DFT (PBEsol) run on Ta7WN8 (P-3m1) finished: electronic DOS in a window of about ±0.4 eV centered on the Fermi energy = 0.299 states/eV per atom, Hill-averaged shear modulus G_H = 227.8 GPa, Hill-averaged Young's modulus = 564.6 GPa, highest zone-center phonon frequency of the computed cell = 612.5 1/cm, energy relative to the composition-weighted average of WN and TaN in their P63mc forms = -9.140 meV atom⁻¹, Poisson's ratio from the Hill-averaged bulk and shear moduli = 0.239
DFT (PBEsol) run on antiperovskite Y3InC finished: volume per atom = 23 Å³/atom
mBEEF run on ZrRhAs (F-43m) finished: formation energy from the elements = -1.2 eV/atom
DFT (PBEsol) run on Mg2Si (Fm-3m), +1% biaxial strain in the (001) plane finished: volume per atom = 21 Å³/atom; vs lab value: unstrained Mg2Si (Fm-3m): volume 21.34 Å³/atom (diffraction)
DFT (PBEsol) run on ScAl4P5 (I-4), on the lattice of ScAl4As5 finished: softest optical mode frequency at q = 0 (negative if unstable) = 136.2 1/cm
DFT (r2SCAN) run on LiC2HO2 (P-1), +3% uniaxial strain along [100] finished: softest optical mode frequency at q = 0 (negative if unstable) = 109.1 1/cm, direction-averaged optical dielectric constant = 2.626, directionally averaged long-wavelength refractive index = 1.621
hybrid DFT (HSE06) run on CaMn2As2 (P-3m1), +2% biaxial strain in the (0001) plane (remark: not the ground state; without LO-TO splitting) finished: top zone-centre optical mode = 213 1/cm
DFT (PBEsol) run on ZrN (P-62m) finished: formation energy from the elements = -1.6 eV/atom; vs lab value: ZrN (Fm-3m): formation enthalpy -87 kcal/mol (298 K)
rVV10 run on Hf2ZrSSe5 (Cm), +2% biaxial strain in the (001) plane finished: energy difference ΔE with respect to the unstrained lattice = 7.977 meV atom⁻¹, average in-plane stress (tensile positive) = 2.437 GPa
DFT (r2SCAN) run on ordered Cd0.5Mg0.5S0.75Se0.25 (Pmm2) finished: static dielectric constant κ = 8
DFT (r2SCAN) run on TaNiSi (F-43m), at 20 GPa finished: theoretical E_g = 0.0 eV
SevenNet-l3i5 (machine-learned potential) run on Rb6OTe2 (P-3m1) (remark: without LO-TO splitting) finished: top zone-centre optical mode = 228 1/cm
vdW-DF-cx run on CaZnAl6 (P4/mmm) finished: theoretical E_g = 0.0 eV
mBJ run on In3GaAl2Sb6 (Pmm2) finished: theoretical E_g = 0.8 eV
DFT-LDA run on ZrTaSi (P-62m), on the lattice of ZrMoSi finished: electronic DOS in a window of about ±0.2 eV centered on the Fermi energy = 0.919 states/eV per atom
DFT (PBEsol) run on TaNb2Mo3 (Cmmm) finished: electronic DOS in a window of about ±0.2 eV centered on the Fermi energy = 0.645 states/eV per atom, Hill-averaged shear modulus G_H = 81.53 GPa, Hill-averaged Young's modulus = 219.3 GPa, Drude plasma energy ħω_p averaged over directions = 7.799 eV, direction-averaged ρλ = 6.946 10⁻¹⁶ Ω m², Poisson's ratio from the Hill-averaged bulk and shear moduli = 0.345
MACE-MPA-0 (machine-learned potential) run on Y2ZrN3 (I4/mmm) finished: formation energy from the elements = -1.7 eV/atom
hybrid DFT (HSE06) run on ordered CuGa0.5Al0.5Se2 (I-42m) finished: volume per atom = 22 Å³/atom
HSE03 run on GaAl2N3 (P63mc), +1% biaxial strain in the (0001) plane, other dimensions held finished: theoretical direct gap E_g,dir = 4.217 eV; vs lab value: GaAl2N3 (alloy, P63mc): band gap 4.87 eV (film, optical transmittance and reflectance)
DFT (r2SCAN) run on InGaPSb (Pmm2), +1% biaxial strain in the (100) plane finished: volume per atom = 28 Å³/atom
hybrid DFT (HSE06) run on InHgBi2P2 (Pm) (remark: without LO-TO splitting) finished: top zone-centre optical mode = 237 1/cm
rigid-ion Morse (force field) run on MgSiO3 post-perovskite (Cmcm), +1.12% shear strain between [010] and [100] finished: energy difference ΔE with respect to the unstrained lattice = 0.119 meV atom⁻¹, τ = 0.395 GPa
hybrid DFT (HSE06) run on Ta2NbMo5 (C2/m) finished: formation energy from the elements = -0.1 eV/atom
hybrid DFT (HSE06) run on Sc2YAlN4 (P4mm) finished: theoretical density = 4.664 g/cm³, avg. NN distance r_NN = 2.117 Å, lattice constant a = 3.215 Å, c = 9.022 Å, average of the 6 shortest interatomic distances from the Y site = 2.306 Å